First-principles data

HfMoSi(101̄0) surface (P6̄2m), 18.2 Å film
functional: r2SCAN+SOC
density of states within about 0.2 eV of the Fermi level: 0.806 states/eV per atom

cubic BZO, neutral F in an interstitial position, 40-atom cell
functional: DFT-HSE06
computed widest gap near the Fermi level: 2.214 eV
computed gap between filled and empty levels: 2.163 eV
net spin moment of the cell: 1 μB
largest spin moment on one atom: 0.670 μB
experiment: undoped BaZrO3 (Pm-3m): band gap 4.93 eV (powder, diffuse reflectance)

YPd₂Si₂ (I4/mmm)
functional: DFT-PBEsol
energy of formation: -1.02 eV/atom

BaPt(112̄0) surface (P6₃/mmc), 7.5 Å film
functional: HSE12
remark: doubtful
work function: 2.16 eV

InAl₅Sb₆ (Pm)
functional: DFT-r2SCAN
volume: 30.4 Å³/atom

Th₇Te₁₂ (P6̄), neutral interstitial Te, 38-atom cell
functional: HSEsol
density of states within about 0.4 eV of the Fermi level: 0.206 states/eV per atom

Nb2S (C2/m), N substituting for S (site 1 of 2), 1 in 12
functional: DFT-r2SCAN
lattice constant a: 13.77 Å
lattice constant b: 3.347 Å
lattice constant c: 9.097 Å
mean distance from the doped site to its 6 nearest neighbours: 2.330 Å
change in volume per atom: -1.363 %

Ni₅AuAgIn₅ (Cm)
functional: DFT-PBEsol
density of states within about 0.4 eV of the Fermi level: 0.499 states/eV per atom

cadmium metastannate (R3c)
functional: MACE-MPA-0 (machine-learned potential)
bulk modulus: 147 GPa
experiment: CdSnO3 (phase not stated): bulk modulus 185 GPa

Zr₂VTe₆, neutral vacant Te site (next to 1 V and 2 Zr) in a sheet, 27-atom cell
functional: DFT-PBEsol
density of states within about 0.4 eV of the Fermi level: 0.595 states/eV per atom
spin polarisation near the Fermi level: 35.12 %
largest spin moment on one atom: 1.534 μB

zirconium monosulfide (I4₁md)
functional: MVS
computed widest gap near the Fermi level: 0.220 eV
computed gap between filled and empty levels: 0.220 eV
experiment: ZrS (NaCl type, Fm-3m): band gap 0 eV (a metal, no gap)

Mn₄PdNi₅ (Pmmm)
functional: DFT-HSE06
remark: doubtful: it relaxed to a cell whose proportions differ from the given one's by over 8%
energy of formation: -0.39 eV/atom

disodium chromate(1 0 0) surface (I4̄2m), 5.5 Å film
functional: DFT-r2SCAN
electron affinity: 3.26 eV

iridium diboride (Pmmn)
functional: MACE-MPA-0 (machine-learned potential)
remark: doubtful: it relaxed to a cell whose proportions differ from the given one's by over 8%
bulk modulus: 285 GPa

Ni₃Fe (Cm), neutral O in an interstitial position, 32-atom cell, Ni-rich
functional: DFT-PBEsol
defect formation energy: 0.22 eV

pentacopper silicide(101̄0) surface (P6̄2m), 15.2 Å film
functional: DFT (LDA)
remark: doubtful: it includes the strain energy of another functional's geometry
surface energy: 1.84 J/m2

Zr₃Ti₂TaN₆(0 1 0) surface (C2/m), 4.7 Å film
functional: PET-OMAD-S (machine-learned potential)
surface energy: 2.69 J/m2

TiAu₂ (I4/mmm)
functional: DFT-r2SCAN
lattice constant a: 3.434 Å
lattice constant c: 8.583 Å
experiment: a = 3.419 Å

ordered SnS₁.₅Se₀.₅ (Cm), nanosheet, 2 layers
functional: rev-vdW-DF2
remark: doubtful
electron affinity: 5.70 eV

TiMo₂NbSe₈ (Pmm2), P-for-Se substitution (next to 1 Mo and 2 Ti), 1 in 16
functional: DFT-HSE06
density of states within about 0.4 eV of the Fermi level: 0.315 states/eV per atom

V₃Mo₂Pd (P4/mmm), Nb-for-vanadium substitution (next to 4 Mo, 4 Pd and 6 V), 1 in 12
functional: DFT-PBEsol
density of states within about 0.4 eV of the Fermi level: 0.946 states/eV per atom

Ca₄AuAgN₂(0 1 0) surface (Amm2), 7.0 Å film
functional: DFT-r2SCAN
mean distance to the nearest neighbour: 2.393 Å
distance between the film's outermost nuclei: 5.655 Å
shortest distance between two atoms: 2.189 Å

Ag₂Cu₃ (P4₂/m)
functional: AM05
density of states within about 0.4 eV of the Fermi level: 0.283 states/eV per atom

Ca₅Pd₄Ag (P4/mmm)
functional: DFT-PBEsol
density of states within about 0.2 eV of the Fermi level: 0.341 states/eV per atom